With PET-MAD-S 1.6+D3(BJ) (machine-learned potential), we obtain for GaBNAs (P-6m2) a volume of 17 Å³ per atom. Calculations on TaNbC2 (P-6m2) with r2SCAN yield a density of states within about 0.4 eV of the Fermi level of 0.419 states/eV per atom. Calculations on rutile MgF2 (biaxially strained by +3% in the (001) plane) with PBE yield a volume of 12 Å³ per atom. When unstrained MgF2 (P42/mnm) is measured, the volume is 10.88 Å³/atom (diffraction). With PBEsol, we obtain for α-Si3N4 (P31c) (-1% biaxial strain in the (10-10) plane) a volume of 10 Å³ per atom. Measurements on unstrained Si3N4 (P31c) find a volume of 10.49 Å³/atom (diffraction). Calculations on monoclinic ordered SnS0.5Se1.5 (C2/m) with PBE+D3(BJ) yield a volume of 25 Å³ per atom. Calculations on monoclinic VTi2CN2 (C2/m) (biaxially strained by -1.5% in the (100) plane) with PBEsol (remark: doubtful) yield an energy relative to the unstrained cell of 7.949 meV/atom. With PBE, we obtain for hexagonal ZrSiC2 (P6_3mc) a volume of 13 Å³ per atom. With PBEsol, we obtain for hexagonal WHfN2 (P-6m2) (shear strain of +2.25% between the [0001] and [11-20] directions) a mean distance to the nearest neighbour of 2.158 Å, a shortest distance from Hf to its first shell of neighbours of 2.265 Å and a longest distance from Hf to its first shell of neighbours of 2.323 Å. Calculations on a sheet of CdF2 (+3.2% uniaxial strain along a shortest lattice vector) with PBE yield an energy relative to the unstrained cell of 3.604 meV/atom and a uniaxial stress, positive in tension of 1.118 N/m. Calculations on In2TeS (Fdd2) with PET-MAD-S 1.6 (machine-learned potential) yield a volume of 29 Å³ per atom. Calculations on hexagonal SnPt6GeSi (P-6) with PBE yield an energy of formation of -0.4 eV per atom. Calculations on rhombohedral Tl6TeO6 (R-3) (+2.25% uniaxial deformation along [1-100], cell otherwise fixed) with PBE (remark: doubtful) yield a mean electron mass of 0.46 electron masses. With rev-vdW-DF2, we obtain for trigonal PtTiS4 (P-3m1) an energy of formation of -1.0 eV per atom. With PBE, we obtain for zinc-blende SiGe (F-43m) a volume of 22 Å³ per atom. With LDA, we obtain for Ta2Nb3P5 (P-6m2) a theoretical band gap of 0.0 eV. Calculations on β-GaSe with PBE+D3(BJ) (remark: without LO-TO splitting) yield a top optical phonon of 304 cm⁻¹. Experimentally, it has a highest zone-centre phonon of 306.4 cm⁻¹ (hexagonal layered (beta), single crystal, Raman scattering). With r2SCAN, we obtain for orthorhombic Pt2FeRe (Pmmm) (remark: not the ground state; doubtful: it includes the strain energy of another functional's geometry) an energy of formation of -0.1 eV per atom. Calculations on orthorhombic Mn2LiAgO4 (Pmm2) with PBEsol yield a volume of 11 Å³ per atom. With PBE, we obtain for TaNb2N3 (P-6m2) (remark: doubtful) a density of states within about 0.2 eV of the Fermi level of 0.085 states/eV per atom. Calculations on CsK3Cl4 (Pm-3m) with PBE+D3 (remark: doubtful) yield a theoretical smallest direct gap of 4.847 eV. With r2SCAN, we obtain for YScMn2O6 (P-3m1) a net moment of 0.8 μB per atom. With PBE, we obtain for Ge (P43212) a volume of 22 Å³ per atom. When it is measured, the volume is 20.45 Å³/atom (diffraction). With HSE06@PBE, we obtain for cubic WO3 (biaxially strained by +1.6% in the (111) plane) a theoretical band gap of 2.1 eV. Experiment gives unstrained WO3 (monoclinic) a band gap of 2.6 eV (approximate value). Calculations on cubic Cr4AlCuS8 (F-43m) (biaxially strained by +2% in the (111) plane) with PET-OMat-S (machine-learned potential) yield an energy relative to the unstrained cell of 7.013 meV/atom and a mean in-plane stress, positive in tension of 3.153 GPa. Calculations on monoclinic In4N3F3 (C2) with r2SCAN+D3(BJ) yield a theoretical band gap of 0.3 eV. With PBE, we obtain for a 2D sheet of GeSb2Te4 (remark: doubtful) an electron affinity of 4.2 eV. Calculations on Li6SbBi (R-3m) (+1% biaxial strain in the (0001) plane) with r2SCAN yield a lattice constant a of 4.719 Å, a lattice constant c of 22.89 Å, a density of 4.202 g/cm³, a mean distance to the nearest neighbour of 2.843 Å and a strain normal to the (0001) plane of 0.056 %. Calculations on PbBi2Sb2Te7 (P3m1) with LDA (remark: doubtful: the gap is so narrow that the bands may be inverted) yield a mean electron mass of 0.10 electron masses. Calculations on trigonal ordered AlSe0.75S0.25 (P3m1) (biaxially strained by +1.5% in the (0001) plane) with revPBE+D3(BJ) yield a volume of 23 Å³ per atom. Calculations on TiV3O8 (Pmm2) with PBE yield a largest spin moment on one atom of 0.816 μB. Calculations on hexagonal Sn3PtCo2Sc3 (P-62m) with PBE yield a theoretical gap between filled and empty bands at the mesh's k-points, which can be wider than the band gap (0 if under 0.1 eV) of 0.00 eV. Calculations on GaB2As3 (P3m1) with SevenNet-l3i5 (machine-learned potential) yield a bulk modulus of 81 GPa.